Computed values

Calculations on Sc2GeSiO7 (Cm) (-1.5% biaxial strain in the (001) plane) with PBEsol yield a V/N of 11.8 Å³ per atom. Calculations on monoclinic Na2LaYO4 (C2/m, No. 12) (under uniaxial strain of -3% in the [100] direction) with PBE yield a V/N of 15.1 Å³ per atom. Calculations on tetragonal TaPtGe (P4/nmm, No. 129) (at p = 6 GPa) with r2SCAN yield a V/N of 16.4 Å³ per atom. With PBE+U, we obtain for monoclinic VSO3F (P21/c, No. 14) a V/N of 13.2 Å³ per atom. Calculations on orthorhombic Nb2MoSi6 (C222, No. 21) with r2SCAN yield a V/N of 14.1 Å³ per atom. Calculations on orthorhombic Ti2CuAl (Cmmm, No. 65) (under uniaxial strain of +2.4% in the [100] direction) with PBE yield a V/N of 15.5 Å³ per atom. With WC, we obtain for NaLaSn2O6 (I-42m) a V/N of 13.2 Å³ per atom. With PET-OMat-S (machine-learned potential), we obtain for cubic Lu4Se3S (Pm-3m, No. 221) a V/N of 21.6 Å³ per atom. With PET-OMAD-S+D3(BJ) (machine-learned potential), we obtain for rhombohedral HgZnSeTe (R3m, No. 160) a V/N of 27.3 Å³ per atom. Calculations on orthorhombic Si2GeSn (Pmm2, No. 25) (under uniaxial strain of +2% in the [001] direction) with PET-OMAD-S (machine-learned potential) yield a V/N of 24.0 Å³ per atom. With MACE-MPA-0+D3(BJ) (machine-learned potential), we obtain for orthorhombic HfSi2O6 (C222, No. 21) a V/N of 16.9 Å³ per atom. With PBE, we obtain for CsCl-type CsF a V/N of 23.8 Å³ per atom. As measured, CsF (Fm-3m) has a volume of 27.11 Å³/atom (diffraction). With r2SCAN, we obtain for Mg3Sb2As2P2 (Cmm2) (-0.5% uniaxial strain along [010]) a V/N of 26.7 Å³ per atom. Calculations on rhombohedral Na2MgSi2O6 (R-3, No. 148) with PBE yield a V/N of 12.4 Å³ per atom. Calculations on tetragonal WZrO4 (P4/mmm, No. 123) with LDA yield a V/N of 10.1 Å³ per atom. Calculations on rhombohedral SnGe3 (R3m, No. 160) (under uniaxial strain of -1% in the [0001] direction) with PET-MAD-S 1.6 (machine-learned potential) yield a V/N of 26.0 Å³ per atom. Calculations on monoclinic La2Ta2O9 (C2/m, No. 12) with PBEsol yield a V/N of 14.7 Å³ per atom. Calculations on trigonal WHfSSe3 (P3m1, No. 156) with r2SCAN+D3(BJ) yield a V/N of 21.9 Å³ per atom. With PBE, we obtain for monoclinic CoPtPd2Si4 (Pm, No. 6) a V/N of 14.3 Å³ per atom. Calculations on orthorhombic Zr2CrSi6 (C222, No. 21) with PBE yield a V/N of 15.2 Å³ per atom. With SevenNet-l3i5 (machine-learned potential), we obtain for cubic Cu2O (Pn-3m, No. 224) (at p = 2 GPa) a V/N of 12.8 Å³ per atom. When Cu2O (Pn-3m) at ambient pressure is measured, the volume is 12.96 Å³/atom (diffraction). Calculations on cubic LiPt7 (Fm-3m, No. 225) (under uniaxial strain of +1.6% in the [110] direction) with r2SCAN yield a V/N of 14.9 Å³ per atom. In the lab, unstrained LiPt7 (Fm-3m) shows a volume of 14.41 Å³/atom (diffraction). Calculations on hexagonal NbSeTe (P63mc, No. 186) with vdW-DF-cx yield a V/N of 24.6 Å³ per atom. With MACE-MPA-0 (machine-learned potential), we obtain for Nb3V3S8 (Pm) a V/N of 18.3 Å³ per atom. Calculations on Pb4SSeTe2 (Pmm2) (+1.6% biaxial strain in the (010) plane) with PBE yield a V/N of 32.8 Å³ per atom. Calculations on hexagonal HfRhGe (P-62m, No. 189) (under uniaxial strain of +2% in the [0001] direction) with r2SCAN yield a V/N of 16.3 Å³ per atom. With MEAM (force field), we obtain for wurtzite AlN (P63mc, No. 186) ((10-10)-plane biaxial strain: -0.5%) a V/N of 10.4 Å³ per atom. Experimentally, unstrained AlN (P63mc) has a volume of 10.43 Å³/atom (diffraction). With EAM (force field), we obtain for hexagonal TaWCo6 (P-6m2, No. 187) ((10-10)-plane biaxial strain: -1%) a V/N of 12.3 Å³ per atom. With MACE-MPA-0 (machine-learned potential), we obtain for VSi (Amm2) (+1% uniaxial strain along [001]) (remark: doubtful: it relaxed to a cell whose proportions differ from the given one's by over 8%) a V/N of 13.0 Å³ per atom. With PET-OMat-S (machine-learned potential), we obtain for rhombohedral In5Al2As5Sb2 (R3m, No. 160) a V/N of 29.7 Å³ per atom. With SevenNet-l3i5 (machine-learned potential), we obtain for orthorhombic BaAg2ZrTe4 (Cmm2, No. 35) (under uniaxial strain of +3% in the [100] direction) a V/N of 36.0 Å³ per atom. Calculations on cubic Co2RuSi (Fm-3m, No. 225) with PET-OMat-S (machine-learned potential) yield a V/N of 11.9 Å³ per atom.